First-principles data

Crystal	Space group	Case	Functional	Remark	Result	lab value
α-quartz SiO$_{2}$	-	-	non-SCC DFTB (tight binding)	-	Voigt–Reuss–Hill shear modulus 35.22 GPa; polycrystalline Young's modulus (Hill) 71.49 GPa; elastic modulus C$_{11}$ 73.74 GPa; elastic modulus C$_{12}$ 1.79 GPa; elastic modulus C$_{13}$ 0.51 GPa; elastic modulus C$_{33}$ 68.17 GPa	shear modulus 44.3 GPa (295 K, Voigt-Reuss-Hill average of measured elastic constants), Young's modulus 76 GPa (quartz, single crystal, whisker, along whisker axis), C11 86.8 GPa (α quartz, single crystal), C12 6.7 GPa (α (trigonal), single crystal, 298 K), C13 12.4 GPa (α-quartz, single crystal), C33 104.98 GPa (α-quartz)
Fe$_{2}$V$_{3}$Si$_{3}$	Cmcm	-	DFT-PBE	-	length of lattice vector a 3.614 Å; unit cell dimension b 9.468 Å; unit-cell edge length c 11.83 Å	-
ordered Sn$_{0.25}$Ge$_{0.75}$Se$_{0.5}$Te$_{0.5}$	Pm	-	HSE06@PBE	-	calculated VBM–CBM gap 0.56 eV	-
Gd$_{2}$O$_{3}$	P6/mmm	-	DFT-PBEsol	-	highest spin moment of any atom 6.784 Bohr magnetons	-
tistarite (Ti$_{2}$O$_{3}$)	-	-	rVV10	doubtful	D(E) averaged from about 0.2 eV below to about 0.2 eV above E$_{F}$ 0.446 states/eV per atom	-
TiRbCsBr$_{3}$I$_{3}$	C2	-	PET-OMAD-S (machine-learned potential)	-	average volume per atom 36.4 Å3/atom	-
tetragonal MnNaO4Ta	P4_122	-	PBE+U	-	length of lattice vector a 6.481 Å; unit-cell edge length c 8.714 Å	-
Sn$_{2}$C$_{5}$Si	P3m1	-	DFT-r2SCAN	-	mass density 5.461 g/cm3; mean distance to the closest neighbouring atom 1.780 Å; length of lattice vector a 3.240 Å; unit-cell edge length c 10.89 Å; average nearest-neighbor distance at the 4-coordinate C site 1.923 Å	-
AlAsO$_{4}$	P$\bar{4}$2$_{1}$m	-	DFT-HSE06	-	calculated VBM–CBM gap 3.57 eV	-
AlScO$_{3}$	R3	R3 ordered phase, 50% dissimilar pairs	DFT-PBE	doubtful: it includes the strain energy of another functional's geometry	E$_{f}$ -3.20 eV atom⁻¹	-
Cr3Si-type HgTi$_{3}$	-	-	LAK	-	calculated VBM–CBM gap 0.00 eV	-
TaMg$_{4}$Ca	P$\bar{6}$m2	in the CaMg$_{4}$Hf lattice	DFT-PBEsol	-	D(E) averaged from about 0.4 eV below to about 0.4 eV above E$_{F}$ 0.829 states/eV per atom	-